Formula  Space group  Case  Theory  Remark  Result  observed
Pt$_{2}$TiSe$_{5}$Te  P3m1  -  r2SCAN+rVV10  -  c$_{33}$ 23.17 GPa; c$_{44}$ 16.55 GPa; Poisson's ratio ν$_{H}$ in the Hill approximation 0.238  -
C2H8FN4O4P  Cc  -1.6% uniaxial strain along [001]  HSE06+D3  -  a-axis length 6.570 Å; b lattice parameter 6.996 Å; unit-cell edge length c 16.05 Å; crystal density 1.835 g/cm3; mean nearest-neighbour (NN) spacing 1.151 Å; shortest P–neighbor distance in the first coordination shell 1.482 Å  C2H8FN4O4P (Cc): a = 6.657, b = 6.995, c = 16.288 Å (single crystal, 119.8 K, single-crystal X-ray diffraction, on the paper's own axes)
Ga$_{2}$IrNb$_{5}$  I4/mmm  -  MACE-MPA-0 (machine-learned potential)  -  cell volume per atom 17.0 Å^3/atom  -
RbCs$_{2}$AsF$_{6}$  Fm$\bar{3}$m  ε$_{biax}$ = +2.4% in the (110) plane  HSE06+BSE  -  E$_{B}$ of the lowest-lying direct exciton 1.516 eV; energy of the first bright exciton 4.275 eV; refractive index n at 589 nm with electron-hole interaction 1.658  -
monoclinic In$_{2}$Ge$_{2}$O$_{7}$  -  -  DFT (LDA)  doubtful: it includes the strain energy of another functional's geometry  E$_{form}$ -1.98 eV/atom  -
CAl$_{4}$Cl$_{6}$O  R3m  -  MS1  doubtful  hole effective mass m$_{h}$* harmonically averaged over directions 1.502 m_0  -
IrMnTiGe  F$\bar{4}$3m  -  DFT (LDA)  -  frequency of the lowest Γ-point optical mode (negative values denote imaginary frequencies) 206.1 cm^-1  -
MnKOSe  P4/nmm  -  DFT-PBEsol  not the ground state  density of states N(E) averaged over approximately E$_{F}$ ± 0.2 eV 0.612 states/eV per atom; spin polarization P close to the Fermi level 97.45 %; max. atomic spin moment m$_{s}$ 3.796 μB  -
InZnPt$_{2}$Mg$_{2}$  P$\bar{4}$m2  under 8 GPa  rMGGAC  -  density of states N(E) averaged over approximately E$_{F}$ ± 0.2 eV 0.410 states/eV per atom  -
SnEu$_{2}$SeTe$_{2}$  Immm  -  DFT-HSE06  -  calculated energy band gap 0.93 eV  -
Mn2IrRh2PtAl2  P-4m2  -  DFT-PBEsol  -  density of states N(E) averaged over approximately E$_{F}$ ± 0.2 eV 0.309 states/eV per atom; spin polarization P close to the Fermi level 47.27 %; Hill-averaged shear modulus G$_{H}$ 97.28 GPa; Hill-averaged Young's modulus 254.1 GPa; c$_{11}$ 370.8 GPa; c$_{12}$ 107.7 GPa  -
Cd$_{3}$BeTe$_{3}$S  R3m  -  DFT-PBEsol  -  average electron effective mass 0.12 m_0  -
GaAl4AsSb4  Imm2  at 4 GPa  revTPSS  -  hole effective mass m$_{h}$* harmonically averaged over directions 0.195 m_0  -
SnGe3Pb6  I-4m2  -1.5% biaxial strain in the (001) plane  DFT-PBEsol  -  density of states N(E) averaged over approximately E$_{F}$ ± 0.2 eV 0.184 states/eV per atom; E$_{strained}$ − E$_{unstrained}$ 2.510 meV per atom; avg. in-plane stress (+ = tension) -0.666 GPa  -
NiRu$_{5}$W$_{2}$  Amm2  ε$_{biax}$ = -2% in the (001) plane  DFT-PBEsol  -  density of states N(E) averaged over approximately E$_{F}$ ± 0.2 eV 0.649 states/eV per atom; E$_{strained}$ − E$_{unstrained}$ 22.21 meV per atom; avg. in-plane stress (+ = tension) -13.65 GPa  -
AlAu$_{3}$  I4/mmm  -  r2SCAN+rVV10  -  density of states N(E) averaged over approximately E$_{F}$ ± 0.2 eV 0.297 states/eV per atom; mean Fermi velocity ⟨v$_{F}$⟩ 10.42 10⁵ m/s  -
Mn6BSi2  P-62m  spins ferromagnetic  DFT-PBEsol  -  calculated energy band gap 0.00 eV  -
ordered Zr$_{0.5}$Ti$_{0.5}$Se$_{2}$  P2/m  ε$_{biax}$ = -3% in the (001) plane  r2SCAN+D3(BJ)  -  density of states N(E) averaged over approximately E$_{F}$ ± 0.2 eV 0.134 states/eV per atom; E$_{strained}$ − E$_{unstrained}$ 12.30 meV per atom; avg. in-plane stress (+ = tension) -2.920 GPa  -
Cu$_{5}$MgS$_{5}$Se  P3m1  ε$_{biax}$ = +0.75% in the (0001) plane  MACE-MPA-0 (machine-learned potential)  -  E$_{strained}$ − E$_{unstrained}$ 0.789 meV per atom; avg. in-plane stress (+ = tension) 0.873 GPa  -
Zn$_{2}$Ge$_{2}$Sb$_{3}$P  C2  -  DFT (LDA)  doubtful: it includes the strain energy of another functional's geometry  E$_{form}$ 0.00 eV/atom  -
Mo$_{2}$SSe$_{2}$Te  P3m1  ε$_{biax}$ = +1% in the (0001) plane  evGW@r2SCAN  -  calculated minimum direct band gap 1.051 eV  -
Al$_{4}$AuNi$_{2}$  R$\bar{3}$m  with the lattice vectors of Ni$_{2}$CuAl$_{4}$  DFT-PBEsol  -  density of states N(E) averaged over approximately E$_{F}$ ± 0.2 eV 0.449 states/eV per atom  -
CaK$_{2}$Br$_{4}$  I4/mmm  -  DFT-r2SCAN  -  calculated minimum direct band gap 4.825 eV  -
Bi$_{2}$SnCaO$_{8}$  Immm  -  mBEEF  doubtful: it includes the strain energy of another functional's geometry  energy relative to the Cmmm ordering 52.85 meV per atom  -